DFT results

Au2CoGeO4 in Pc / DFT-r2SCAN / largest spin moment on one atom: 2.640 μB
InCu7O4 in P2/m / DFT-PBEsol (remark: doubtful) / lattice constant b: 5.709 Å
β-quartz SiO2, under 5 GPa / HSE06@PBE / computed band gap: 7.52 eV; vs measured: SiO2 (phase not stated) at ambient pressure: band gap 9.0 eV (indirect)
InBN2 in P-3m1 / DFT (LDA) (remark: doubtful: it includes the strain energy of another functional's geometry) / formation energy: -0.13 eV per atom
MgI2 in R-3m, -1.6% (0001) biaxial strain / PBE+D4 / volume: 33.0 Å³ per atom; vs measured: unstrained MgI2 (P-3m1): volume 34.18 Å³/atom (150 K, diffraction)
AlB2As3 in P-3m1, under 4.5 GPa / r2SCAN+rVV10 / density of states within about 0.4 eV of the Fermi level: 0.315 states/eV per atom
LiMgZnMn3O8 in R3m / DFT-PBEsol / density of states within about 0.4 eV of the Fermi level: 0.237 states/eV per atom / spin polarisation near the Fermi level: -80.32 % / largest spin moment on one atom: 2.198 μB
ordered Hf0.5Zr0.5S2 in P2/m, [010]–[100] shear strain: +4.5% / GW (G0W0@PBE) / computed smallest direct gap: 1.719 eV
GeSe2 in I-42d / DFT (LDA) / computed band gap: 1.49 eV; vs measured: GeSe2 (amorphous): optical gap 2.2 eV (optical absorption)
Ba2BiTaO6 in Amm2, starting from the Amm2 structure / HSE06@PBE / computed band gap: 1.38 eV; vs measured: Ba2BiTaO6 (R-3): band gap 3.2 eV (film, 40 nm, optical absorption)
Pb2SSe in C2/m, +3% biaxial strain in the (001) plane / DFT-PBEsol / volume: 28.0 Å³ per atom
RbGaCuAs2 in P-4m2 / PET-MAD-S 1.6 (machine-learned potential) / formation energy: -0.27 eV per atom
Li2TeO3 in Cc, +0.5% biaxial strain in the (100) plane / mBJ (remark: doubtful) / hole mass (harmonic mean over directions): 2.485 m_e
CdTiO3 in Pnma / SevenNet-0 (machine-learned potential) / energy relative to the R-3 structure: 41.73 meV/atom
ordered Sc0.5In0.25Al0.25N in P3m1 / GW (G0W0@PBE) / computed smallest direct gap: 2.428 eV
ordered Na0.5Li0.5Ta0.5Nb0.5O3 in C2, -0.5% [001] uniaxial strain / PET-OMAD-S (machine-learned potential) / volume: 12.9 Å³ per atom
BiCl in C2/m / r2SCAN+D3(BJ) / mean distance from the Cl site to its 2 nearest neighbours: 2.779 Å
W2MoN3 in P-6m2, +2% (0001) biaxial strain / DFT-PBE / density of states within about 0.2 eV of the Fermi level: 0.552 states/eV per atom / energy relative to the unstrained cell: 16.03 meV/atom / mean in-plane stress, positive in tension: 11.76 GPa
Pd5B in I4/mmm, -2.4% [110] uniaxial strain / WC / computed band gap: 0.00 eV
TiWO5 in Pmc21 / DFT-r2SCAN / hole mass (harmonic mean over directions): 3.969 m_e
calcite-type InBO3 in R-3c, -1.5% (0001) biaxial strain / PET-MAD-S 1.6 (machine-learned potential) / volume: 10.4 Å³ per atom; vs measured: unstrained InBO3 (R-3c): volume 10.36 Å³/atom (296 K, diffraction)
cubic SrTiO3 in Pm-3m / DFT-PBE / energy relative to the P4/mbm structure: 0.050 meV/atom
TaSnSe4 in P2/m, cell parameters taken from TaPtSe4 / r2SCAN+D3(BJ) / computed band gap: 0.00 eV
CuS in P42/mmc / DFT-PBEsol / volume: 17.6 Å³ per atom; vs measured: CuS (P63/mmc): volume 17.04 Å³/atom (diffraction)
Bi2SeTe2, 2D sheet, in-plane uniaxial ε = -1%, ⊥ shortest lattice translation / DFT-r2SCAN / electron effective mass: 0.12 electron masses
GeSiN2O in Cm / DFT-PBE / formation energy: -1.07 eV per atom
IrCo3Si4 in R3, +2% strain along [0001], no Poisson relaxation / DFT-PBE (remark: without LO-TO splitting) / highest zone-center phonon: 401 cm⁻¹
Hf2ZrS5Se, sheet / WC (remark: doubtful) / electron effective mass: 0.44 electron masses
Cu2SnS3 in Cc, -3% biaxial strain in the (001) plane / PW91 / energy relative to the unstrained cell: 14.75 meV/atom / mean in-plane stress, positive in tension: -3.833 GPa
GeBiSb3Te7 in P3m1 / rev-vdW-DF2 / formation energy: -0.14 eV per atom
In in I4/mmm, at 4 GPa / PET-OMat-S (machine-learned potential) / volume: 25.2 Å³ per atom; vs measured: In (I4/mmm) at ambient pressure: volume 25.49 Å³/atom (diffraction)
cubic Ag2O in Pn-3m / MACE-MPA-0 (machine-learned potential) / lowest optical phonon at the zone centre (negative if imaginary): 29.04 cm⁻¹